At the EDIP (force field) level, 51R-SiC (+1% biaxial strain parallel to (0001)) shows a cell volume per atom of 10.5 Å^3/atom. In experiments on unstrained SiC (51-layer polytype, R3m), the volume is 10.34 Å³/atom (diffraction).
According to DFT-PBE, V2FeNiSb8 (#10) has a net spin moment of 0.00 μ_B/atom.
According to DFT-PBE, PdPt3 (#221) (sheared by +3.6% between the [110] and [001] axes) has a nearest-neighbor distance averaged over all atoms of 2.763 Å, a distance from platinum to the closest atom in its first coordination shell of 2.763 Å and a distance from platinum to the furthest atom in its first coordination sphere of 2.834 Å.
At the DFT (LDA) level, CuZnNI (R3m) shows a DOS within ~0.2 eV of E_F of 0.849 states/eV per atom and an average band velocity magnitude at E_F of 2.732 10⁵ m/s.
At the PBE+D3 level, MgS (#186) (+2.4% biaxial strain parallel to (0001)) shows an E(ε) − E(0) of 7.862 meV atom⁻¹ and an average in-plane normal stress (+ tensile, − compressive) of 2.195 GPa.
According to DFT-PBE, YScIn2N4 (P1) has an effective mass of electrons of 0.12 m_e.
At the optB88-vdW level, BaSrTi2O6 (#99) (-1.5% biaxial strain parallel to (001)) shows an effective mass of electrons of 0.61 m_e.
According to DFT-PBE, Y3Sc2InN6 (#156) has a lattice parameter a of 3.372 Å, a unit-cell edge length c of 16.29 Å, a ρ_calc of 5.751 g/cm^3 and a nearest-neighbor distance averaged over all atoms of 2.362 Å.
At the DFT-PBEsol level, NaMnP (#129) (-1.5% biaxial strain parallel to (100)) shows a DOS within ~0.2 eV of E_F of 0.507 states/eV per atom, a spin polarization near the Fermi level of -35.35 %, a largest local spin magnetic moment μ_spin of 1.293 Bohr magnetons, an E(ε) − E(0) of 1.213 meV atom⁻¹ and an average in-plane normal stress (+ tensile, − compressive) of -0.953 GPa. Measurements on unstrained NaMnP (P4/nmm) find an ordered moment of 3.63 μB (for Mn, at 15 K, by neutron diffraction).
According to DFT-r2SCAN, berlinite (AlPO4) has a lattice parameter a of 4.951 Å, a unit-cell edge length c of 10.97 Å, a ρ_calc of 2.610 g/cm^3, a distance from aluminum to the closest atom in its first coordination shell of 1.735 Å and a distance from aluminum to the furthest atom in its first coordination sphere of 1.742 Å. As measured, it has a = 4.943, c = 10.974 Å (berlinite) and a density of 2.56 g/cm³ (trigonal, single crystal, 298 K).
According to GFN1-xTB (tight binding), SiSn (#119) (at 2 GPa) has a cell volume per atom of 18.6 Å^3/atom.
At the PET-OMat-S+D3(BJ) (machine-learned potential) level, 3R-MoS2 (uniaxial [11-20] strain of +3.6%, laterally clamped) shows an E(ε) − E(0) of 13.48 meV atom⁻¹ and a σ (uniaxial, tension positive) of 6.751 GPa.
According to DFT-r2SCAN, Y3Si6N11 (#100) has a calculated band gap E_g of 3.48 eV.
According to DFT (LDA), Sn2GeSe6 (#162) (+2.4% biaxial strain parallel to (0001)) (remark: doubtful: the gap is so narrow that the bands may be crossed or inverted) has a calculated lowest direct bandgap of 0.255 eV.
According to revTPSS, TaMoN2 (#187) (at 6 GPa) has a DOS within ~0.2 eV of E_F of 0.451 states/eV per atom and an average band velocity magnitude at E_F of 4.812 10⁵ m/s.
According to DFT-PBE, HfN (#194) has a cell volume per atom of 11.7 Å^3/atom. Experimentally, HfN (Fm-3m) has a volume of 11.53 Å³/atom (diffraction).